Q: What does HSE06 hybrid DFT give for K3CdB5O10 (P21/c) (remark: it relaxed far from the starting structure)?
A: The average volume per atom is 14.6 Å³ per atom.
When it is measured, the volume is 13.75 Å³/atom (296 K, diffraction).

Q: What does DFT (PBE) give for GdAg2 intermetallic (I4/mmm)?
A: The average volume per atom is 22.4 Å³ per atom.
Measurements on it find a volume of 21.84 Å³/atom (diffraction).

Task: estimate the optB88-vdW result for CsCl-type CsBr (Pm-3m).
Answer: average volume per atom 39.2 Å³ per atom

Task: estimate the LAK result for trirutile-type NiTa2O6.
Answer: average volume per atom 11.5 Å³ per atom
Measurements on it find a volume of 11.33 Å³/atom (diffraction).

Task: estimate the rVV10 result for η-AuSn4 (Ccce).
Answer: average volume per atom 27.2 Å³ per atom
Experiment gives AuSn4 (Aea2) a volume of 24.84 Å³/atom (diffraction).

Task: estimate the revPBE+D3 result for paraelectric SbSI.
Answer: average volume per atom 27.8 Å³ per atom
Measurements on it find a volume of 29.73 Å³/atom (diffraction).

Task: estimate the DFT (PBEsol) result for Cs2SO4 (Pnma).
Answer: average volume per atom 19.8 Å³ per atom
Experimentally, Cs2SO4 (Pnma) has a volume of 20.13 Å³/atom (diffraction).

Q: What does BEEF-vdW give for FeSi-type OsSi?
A: The average volume per atom is 13.7 Å³ per atom.
In experiments on OsSi (P213), the volume is 13.22 Å³/atom (diffraction).

Task: estimate the DFT (PBE) result for rutile GeO2.
Answer: average volume per atom 9.8 Å³ per atom
Experiment gives it a volume of 9.23 Å³/atom (diffraction).

Task: estimate the HSEsol result for NaBO2 (R-3c).
Answer: average volume per atom 10.6 Å³ per atom
Experiment gives it a volume of 11.08 Å³/atom (diffraction).

Q: What does LAK give for MnPd intermetallic (Pm-3m)?
A: The average volume per atom is 15.8 Å³ per atom.
As measured, it has a volume of 15.63 Å³/atom (diffraction).

Q: What does optB86b-vdW give for huntite-type GdFe3(BO3)4?
A: The average volume per atom is 10.1 Å³ per atom.
Experiment gives it a volume of 9.87 Å³/atom (297 K, diffraction).

Q: What does vdW-DF3-opt2 give for In4(P2S6)3 (P2_1/c)?
A: The average volume per atom is 22.3 Å³ per atom.
When In4(P2S6)3 (P21/c) is measured, the volume is 22.39 Å³/atom (diffraction).

Q: What does AM05 give for perovskite KCuF3 (I4/mcm)?
A: The average volume per atom is 13.5 Å³ per atom.
In the lab, KCuF3 (I4/mcm) shows a volume of 13.48 Å³/atom (diffraction).

Task: estimate the r2SCAN+D4 result for the uranium silicide USi2 (I4_1/amd).
Answer: average volume per atom 18.5 Å³ per atom
In experiments on it, the volume is 18.14 Å³/atom (diffraction).

Q: What does RPBE give for BaHgSe2 (Pmc21)?
A: The average volume per atom is 34.3 Å³ per atom.
In experiments on BaHgSe2 (Pmc21), the volume is 30.76 Å³/atom (153 K, diffraction).

Q: What does r2SCAN meta-GGA give for Ba6SbB3S12 (P2_1/c)?
A: The average volume per atom is 26.1 Å³ per atom.
Experimentally, Ba6SbB3S12 (P21/c) has a volume of 25.59 Å³/atom (293 K, diffraction).

Q: What does r2SCAN+rVV10 give for Ba5Nb4O15 (P-3m1)?
A: The average volume per atom is 14.2 Å³ per atom.
In the lab, Ba5Nb4O15 (P-3m1) shows a volume of 14.28 Å³/atom (298 K, diffraction).

Task: estimate the PBE+D3 result for the cesium cerium cadmium selenide CsCeCdSe3 (Cmcm).
Answer: average volume per atom 32.6 Å³ per atom
Measurements on it find a volume of 32.91 Å³/atom (153 K, diffraction).

Q: What does HSEsol give for SbAs (R3m)?
A: The average volume per atom is 25.1 Å³ per atom.
When SbAs (R-3m) is measured, the volume is 25.35 Å³/atom (diffraction).

Q: What does vdW-DF-cx give for Ta4AlC3 MAX phase?
A: The average volume per atom is 12.7 Å³ per atom.
In the lab, it shows a volume of 12.64 Å³/atom (293 K, diffraction).

Task: estimate the LAK result for A15 V3Ge (Pm-3n).
Answer: average volume per atom 14.3 Å³ per atom
When it is measured, the volume is 13.61 Å³/atom (diffraction).

Q: What does PBE+D3 give for Zn2P2S6 (C2/m)?
A: The average volume per atom is 19.4 Å³ per atom.

Q: What does MS2 give for graphite (C) (P6_3/mmc)?
A: The average volume per atom is 9.4 Å³ per atom.
In experiments on it, the volume is 8.82 Å³/atom (diffraction).

Task: estimate the r2SCAN+D4 result for the yttrium silicide YSi2 (P6/mmm).
Answer: average volume per atom 18.9 Å³ per atom
As measured, it has a volume of 17.71 Å³/atom (diffraction).

Task: estimate the DFT (PBEsol) result for Na2In2GeSe6 (Cc).
Answer: average volume per atom 28.6 Å³ per atom
Experimentally, it has a volume of 28.33 Å³/atom (293 K, diffraction).

Q: What does revPBE+D3 give for defect chalcopyrite HgIn2Te4?
A: The average volume per atom is 34.0 Å³ per atom.
Experimentally, HgIn2Te4 (I-4) has a volume of 33.81 Å³/atom (diffraction).

Task: estimate the revPBE+D3 result for cubic SiP2O7 (Pa-3).
Answer: average volume per atom 11.3 Å³ per atom
Experiment gives SiP2O7 (P21/c) a volume of 10.88 Å³/atom (diffraction).

Task: estimate the OFR2 result for α-P4S3 (Pnma).
Answer: average volume per atom 25.0 Å³ per atom
When it is measured, the volume is 24.29 Å³/atom (diffraction).

Q: What does rVV10 give for double perovskite Ca3WO6?
A: The average volume per atom is 13.1 Å³ per atom.
Experimentally, Ca3WO6 (P21/c) has a volume of 12.91 Å³/atom (diffraction).

Q: What does DFT (PBEsol) give for Fe3Al2Si3O12 (Ia-3d)?
A: The average volume per atom is 9.5 Å³ per atom.
Experimentally, Fe3Al2Si3O12 (Ia-3d) has a volume of 9.54 Å³/atom (100 K, diffraction).

Q: What does DFT (PBEsol) give for K3B6O10Cl (R3m)?
A: The average volume per atom is 13.0 Å³ per atom.
In the lab, K3B6O10Cl (R3m) shows a volume of 12.91 Å³/atom (293 K, diffraction).